First-principles data

Crystal	Space group	System	Functional	Remark	Result	experiment
WTiMoS6	-	two-dimensional structure, uniaxially strained in-plane by -0.5%, normal to a shortest lattice vector	PW91	-	ionization energy 6.2 eV	-
19H-carborundum	-	-	GGA-PBE	-	average volume per atom 11 Å³/atom	volume = 10.34 Å³/atom (diffraction)
ordered In0.25Ga0.25Al0.5N	Pmm2, #25	-	DFT-LDA	-	calculated band gap Eg 1.2 eV	-
ordered W0.5Mo0.5N	Pmm2, #25	+2% (001) biaxial strain	GGA-PBE	-	average volume per atom 11 Å³/atom	-
SnCdO2	P4mm	-	DFT-LDA	-	average volume per atom 16 Å³/atom	-
1T-NbTe2	P-3m1	-1.5% biaxial strain in the (0001) plane	vdW-DF-C09	-	average volume per atom 26 Å³/atom	unstrained NbTe2 (C2/m): volume = 26.20 Å³/atom (diffraction)
LaZn3Si2	P6/mmm	-	GGA-PBEsol	-	formation energy -0.2 eV/atom	-
cubic barium metatitanate	Pm-3m, #221	-	GGA-PBE	-	average volume per atom 13 Å³/atom	volume = 12.87 Å³/atom (diffraction)
AgAuTe	Cmcm, #63	-	SevenNet-0 (machine-learned potential)	without LO-TO splitting	highest-frequency Γ mode without LO–TO splitting 163 1/cm	-
PdTe2	P-3m1	-	SCAN	-	average volume per atom 24 Å³/atom	volume = 23.90 Å³/atom (113 K, diffraction)
Y2Ga2AlN5	I4mm	-	GGA-PBE	-	conduction-band effective mass 0.24 m0	-
tungsten(IV) sulfide (WS2)	-	two-dimensional structure	HSE06 hybrid DFT	-	electron affinity 3.6 eV	-
AgPd3Zn4	R-3m, #166	-	GGA-PBEsol	-	DOS within ~0.2 eV of EF 0.372 states/eV per atom	-
CuSnO2	P4mm	-	r2SCAN+rVV10	-	DOS within ~0.2 eV of EF 0.374 states/eV per atom; average Fermi velocity 3.817 10⁵ m/s	-
Au3In	Pm-3m, #221	-	DFT-LDA	without LO-TO splitting	highest-frequency Γ mode without LO–TO splitting 144 1/cm	-
Li2VNbO6	P4/m, #83	-	r2SCAN meta-GGA	-	volumetric mass density 4.051 g/cm^3; mean nearest-neighbor separation 1.968 Å; lattice parameter a 5.213 Å; lattice constant c 3.827 Å; mean bond length between the V site and its 6 nearest neighbours 1.878 Å	-
In3As2Sb	Cm, #8	-	GGA-PBEsol	-	average volume per atom 30 Å³/atom	-
zinc-blende ZnO	-	+1.6% axial strain along [111] at fixed cross-section	GGA-PBE	-	calculated band gap Eg 0.6 eV	unstrained ZnO (zinc blende, F-43m): band gap = 3.27 eV
ordered ZnS0.5Te0.5	R3m, #160	-0.8% (0001) biaxial strain	GGA-PBEsol	without LO-TO splitting	highest-frequency Γ mode without LO–TO splitting 299 1/cm	-
ZrMo3N4	P-3m1, #164	P3m1 configuration, 12% heteroatomic pairs	r2SCAN+rVV10	-	average volume per atom 10 Å³/atom	-
AgCo2Ni	P4mm, #99	-	EAM (force field)	-	lowest optical phonon frequency at Γ (imaginary shown as negative) 97.84 1/cm	-
NiAgCu2	I-4m2, #119	-	GGA-PBEsol	-	average volume per atom 12 Å³/atom	-
ordered Sn0.125Si0.875	Cm, #8	at the lattice parameters of GeSi7	GGA-PBEsol	doubtful: the gap is so narrow that the bands may be crossed or inverted	calculated direct gap Eg,dir 0.305 eV	-
AlBC	P-6m2, #187	-	r2SCAN meta-GGA	-	DOS within ~0.2 eV of EF 0.161 states/eV per atom; average Fermi velocity 10.78 10⁵ m/s	-